First-principles data

Within r2SCAN, orthorhombic ZrVCo (Cmcm, No. 63) is found to have a mean atomic volume of 15.0 Å³ per atom.

Within r2SCAN, Sc2Rh5CuB2 (P4/mbm) is found to have a ΔH$_{f}$ of -0.78 eV per atom.

Within r2SCAN+U, tetragonal Sr$_{4}$Fe$_{4}$O$_{11}$ (P4/mmm, No. 123) is found to have a maximum local magnetic moment of 3.80 Bohr magnetons, a net magnetization of 0.00 T and a min(E$_{non}$-FM) − E$_{FM}$ of -128 meV per magnetic atom. Experimentally, Sr4Fe4O11 (orthorhombic oxygen-vacancy-ordered perovskite, Cmmm) has an ordered moment of 3.55 μB (powder, for Fe, neutron diffraction).

Within r2SCAN, tetragonal Sm$_{2}$Y$_{2}$BiSb (I4mm, No. 107) (remark: 4f moments left out) is found to have a magnetic moment of 0.47 μB/atom.

Within r2SCAN, monoclinic NaInF$_{4}$ (P2/c, No. 13) is found to have a density of 4.25 g/cc and a cohesive energy (E$_{coh}$) of 4.05 eV per atom.

PbGeTeS (P21/m) was studied in PBE, where its magnetic moment equals 0.00 μB/atom.

Within r2SCAN+U, triclinic Mn$_{2}$FeTiO$_{6}$ (P1, No. 1) is found to have a mean atomic volume of 10.6 Å³ per atom.

Within PBEsol, triclinic Li$_{2}$Si$_{2}$O$_{5}$ (P1, No. 1) is found to have a calculated smallest valence-to-conduction band separation at the same k-point of 4.65 eV.

SrPdGe2As (I4mm) was studied in r2SCAN, where its ΔH$_{f}$ equals -0.62 eV per atom.

Within HSE06, monoclinic Lu$_{2}$Si$_{2}$O$_{7}$ (C2/m, No. 12) is found to have a calculated smallest valence-to-conduction band separation at the same k-point of 6.49 eV. In experiments on it, the optical gap is 7.15 eV (10 K, exciton peak in synchrotron VUV luminescence excitation).

tetragonal CsLiSe (P4/nmm, No. 129) was studied in HSEsol, where its mean atomic volume equals 28.0 Å³ per atom.

K3TaSnAs4 (P21) was studied in HSE06, where its calculated bandgap energy equals 1.35 eV.

triclinic Be$_{2}$HBO$_{3}$F$_{2}$ (P1, No. 1) was studied in HSE06, where its calculated bandgap energy equals 7.99 eV.

Within r2SCAN, monoclinic Li$_{2}$CaMgN$_{2}$ (P2$_{1}$/m, No. 11) is found to have a density of 2.41 g/cc and a cohesive energy (E$_{coh}$) of 3.50 eV per atom.

Within r2SCAN, Cs2TlGdO4 (R-3m) is found to have a maximum local magnetic moment of 6.87 Bohr magnetons, a net magnetization of 0.00 T and a min(E$_{non}$-FM) − E$_{FM}$ of -4 meV per magnetic atom.

Within r2SCAN+rVV10, tetragonal RhVO$_{4}$ (P-42$_{1}$m, No. 113) is found to have a ΔH$_{f}$ of -1.89 eV per atom.

Within r2SCAN, Na2TeI6 (P-31m) is found to have a r2SCAN high-frequency relative permittivity of 4.99.

L21 Co$_{2}$TaGa (transition: Curie) was studied in PBE linear response, where its Curie-Weiss temperature from linear response equals 599 K and its magnon bandwidth from linear-response theory equals 834 meV.

Within DD-r2SCANH with spin-orbit coupling, β-Li$_{3}$TaO$_{4}$ is found to have a difference between the lowest direct and fundamental band gaps (E$_{dir}$ − E$_{g}$) in DD-r2SCANH of 0.08 eV.

KBiS2 (R-3m) was studied in r2SCAN+rVV10, where its density equals 4.84 g/cc, its E$_{hull}$ (compound itself excluded from the hull) equals -74 meV/atom and its cohesive energy (E$_{coh}$) equals 3.36 eV per atom.

Within r2SCAN, hexagonal Ta$_{2}$NiBe$_{3}$ (P6$_{3}$/mmc, No. 194) is found to have a B$_{0}$ of 186 GPa.

trigonal TlOs(PO$_{4}$)$_{2}$ (P-3, No. 147) was studied in HSE06, where its maximum local magnetic moment equals 1.40 Bohr magnetons, its net magnetization equals 0.00 T and its min(E$_{non}$-FM) − E$_{FM}$ equals -17 meV per magnetic atom.

Within HSE06, monoclinic K$_{2}$PdF$_{4}$ (C2/m, No. 12) is found to have a calculated bandgap energy of 4.36 eV.

cubic Na$_{7}$LiO$_{4}$ (P-43m, No. 215) was studied in r2SCAN, where its calculated bandgap energy equals 2.84 eV.

Ag2BiCu2Pd2O8 (Fmmm) was studied in r2SCAN, where its mean atomic volume equals 15.0 Å³ per atom.

tetragonal BaIrSbF (P4/nmm, No. 129) was studied in r2SCAN, where its B$_{0}$ equals 71 GPa.

Within r2SCAN+rVV10, trigonal Hf$_{2}$OSe$_{3}$ (P-3m1, No. 164) is found to have a density of 7.84 g/cc, an E$_{hull}$ (compound itself excluded from the hull) of 46 meV/atom and a cohesive energy (E$_{coh}$) of 6.13 eV per atom.

rhombohedral KSiBO$_{4}$ (R-3m, No. 166) was studied in r2SCAN+rVV10, where its ΔH$_{f}$ equals -2.76 eV per atom.

tetragonal Sr$_{3}$SnSe$_{4}$ (P4/mmm, No. 123) was studied in r2SCAN+rVV10, where its ΔH$_{f}$ equals -1.89 eV per atom.

Within r2SCAN, tetragonal Ir$_{3}$Hg$_{2}$Zn (P4/mmm, No. 123) is found to have a B$_{0}$ of 198 GPa.

Within r2SCAN, cubic LiFeNiGe (F-43m, No. 216) is found to have a magnetic moment of 0.00 μB/atom.

Be3BN3 (R3c) was studied in r2SCAN, where its magnetic moment equals 0.00 μB/atom.